First-principles data

sodalite-type Ca4Al6O13, lead-for-aluminum substitution, 1 in every 12 substituted / LDA / M_tot per cell: 0.999 μ_B / maximum site-projected spin moment: 0.178 μ_B
Sr2TiTaO6 (Fm-3m, #225), rubidium-for-strontium substitution, 1 in every 8 substituted / r2SCAN / density of states N(E) averaged over approximately E_F ± 0.4 eV: 0.191 states/eV per atom
YCu4Zn2 (I4/mmm, #139), (100) facet, 6.4 Å thick / PET-OMAD-S (machine-learned potential) / surface energy γ: 1.60 J m⁻²
NaCaIrH6 (F-43m, #216), neutral native hydrogen interstitial, 72-atom supercell, referenced to the pure elements / N12 (remark: doubtful: it includes the strain energy of another functional's geometry) / defect formation enthalpy ΔH_f: 2.11 eV
NaAlF4 (Cmcm, #63), (110) facet, 10.6 Å thick / HSEsol / ionization potential (IP): 9.69 eV
Nb3Rh7 (C2/m, #12), (100) facet, 13.7 Å thick / SevenNet-0 (machine-learned potential) / surface energy γ: 2.10 J m⁻²
sillimanite (Al2SiO5), platinum-for-aluminum substitution (6-fold site), 1 in every 8 substituted / HSE06 / calculated largest gap near E_F: 2.757 eV / calculated HOMO-LUMO energy gap ΔE_HL: 2.757 eV / M_tot per cell: 1 μ_B / maximum site-projected spin moment: 0.614 μ_B [observed: undoped Al2SiO5 (Pnma): band gap = 9.1 eV (single crystal, XPS valence edge plus core-level electron energy loss onset)]
Ca2IrPt3Al4 (C222, #21), silicon-for-aluminum substitution (site 1 of 3), 1 in every 12 substituted / PBEsol / substitutional energy: 0.16 eV
Al3GaSb4O16 (C2) / r2SCAN / harmonic mean of the directional hole effective masses: 2.378 m0 / mixing energy relative to GaSbO4 and AlSbO4 in the Pnc2 structure: 1.480 meV/atom
Sc8BiSbTe6 (Immm) / SevenNet-l3i5 (machine-learned potential) / G_VRH: 27.94 GPa / Hill-averaged Young's modulus: 73.20 GPa / maximum phonon frequency at Γ (simulation cell): 195.4 cm^-1 / mixing energy relative to Sc4SbTe3 and Sc4BiTe3 in the Cmmm structure: 0.185 meV/atom / VRH Poisson's ratio: 0.310 / speed of sound (longitudinal, polycrystalline): 4.149 km/s
Ba2MgB2O6 (R-3m, #166), silicon-for-boron substitution, dopant: Si, 12.5% / PBEsol / a-axis lattice constant: 5.383 angstrom / unit cell dimension c: 16.24 angstrom / mean distance between the dopant and its 3 nearest neighbours: 1.624 angstrom / ΔV_atom/V_atom: 1.353 %
NbCo2Ga (Fm-3m) / WC / density of states N(E) averaged over approximately E_F ± 0.4 eV: 0.485 states/eV per atom / spin polarisation of the electronic states near the Fermi level: 15.33 % / maximum site-projected spin moment: 0.973 μ_B / spin-orbit-induced magnetic anisotropy energy (positive for an easy axis): 0.000 meV/atom / magnetocrystalline anisotropy energy per unit volume (positive values favor an easy axis): 0.000 MJ/m³ / m_L (most magnetic element): 0.038 μ_B
B1 TmSb, (001) facet, 12.2 Å thick / WC / density of states N(E) averaged over approximately E_F ± 0.2 eV: 8.657 states/eV per atom / spin polarisation of the electronic states near the Fermi level: -91.26 % / maximum site-projected spin moment: 1.448 μ_B
InSb2O4Br (P4/mmm), Se substituting for Br, 1 in 4 / PBEsol / substitutional energy: 1.94 eV
MoN (P3m1), Re substituting for Mo, 1 in 18 / r2SCAN / density of states N(E) averaged over approximately E_F ± 0.4 eV: 0.532 states/eV per atom
Ba2Al3GaSe8 (Pm) / AM05 (remark: doubtful: it includes the strain energy of another functional's geometry) / formation energy: -1.30 eV per atom
Cs2CaZn2S4 (C2/m, #12) / PET-OMAD-S+D3(BJ) (machine-learned potential) / K_0: 38 GPa
In3Ga2Sn2 (C2/m, #12), (110) facet, 9.1 Å thick / OFR2 (remark: doubtful: it includes the strain energy of another functional's geometry) / surface energy γ: 0.40 J m⁻²
PdIn2 (Fm-3m, #225), (111) facet, 11.0 Å thick / HISS (remark: doubtful) / density of states N(E) averaged over approximately E_F ± 0.2 eV: 0.518 states/eV per atom
SnTiF6 (C2/c, #15), neutral hydrogen interstitial, 48-atom supercell / HSE06 / calculated largest gap near E_F: 2.958 eV / calculated HOMO-LUMO energy gap ΔE_HL: 0.135 eV / M_tot per cell: 1 μ_B / maximum site-projected spin moment: 0.392 μ_B
Zr5CN4 (Immm), (010) surface, 4.6 Å film / r2SCAN / surface energy γ: 1.67 J m⁻²
Eu2CoS2Te2O14 (P-1, #2), chlorine-for-oxygen substitution (site 7 of 7), 1 in every 28 substituted / PBEsol (remark: doubtful) / M_tot per cell: 30.62 μ_B / maximum site-projected spin moment: 6.352 μ_B
NbPt6Ni2, (100)-oriented film, around 11 Å in thickness, indices relative to the ordered structure's axes, outermost Pt exchanged for Pd / PBEsol / mean NN distance: 2.609 angstrom / thickness between the outermost atoms: 9.994 angstrom / d_NN between a substituted site and the rest of the film: 2.559 angstrom
full-Heusler YPd2Sn, (110) facet, 7.1 Å thick / mBEEF / WF: 3.70 eV
wolframite-type FeMoO4, (001) facet, 9.8 Å thick / HSE06 / magnetization M: 0.67 μ_B/atom
CdHgZn2Se4 (Pm, #6) / PBEsol / formation energy: -0.51 eV per atom
Fe5Co6Ga (Immm, #71) / PBEsol / speed of sound (longitudinal, polycrystalline): 6.306 km/s / transverse acoustic velocity v_T in polycrystalline form: 3.411 km/s / θ_D from the mean sound velocity: 508.3 K
Ga3AlAs4 (R3m, #160), neutral gallium vacancy defect (site 6 of 6), 48-atom supercell, referenced to the pure elements / LDA (remark: doubtful: it includes the strain energy of another functional's geometry) / defect formation enthalpy ΔH_f: 3.49 eV
Ti3NTe (Cmcm), neutral Ti vacancy (site 1 of 2), 30-atom cell, from the pure elements / HSE06 (remark: doubtful: it includes the strain energy of another functional's geometry) / defect formation enthalpy ΔH_f: 2.21 eV
Rb4IrO4 (C2/m, #12), (010) facet, 12.9 Å thick / LDA (remark: doubtful: it includes the strain energy of another functional's geometry) / surface energy γ: 0.67 J m⁻²
RuO2 (P42/mnm, #136), (100) facet, 11.2 Å thick / r2SCAN (remark: doubtful: it includes the strain energy of another functional's geometry) / surface energy γ: 1.72 J m⁻²
Fe3As (Pm-3m, #221), (111) facet, 4.1 Å thick / HSEsol (remark: doubtful) / spin polarisation of the electronic states near the Fermi level: -41.94 %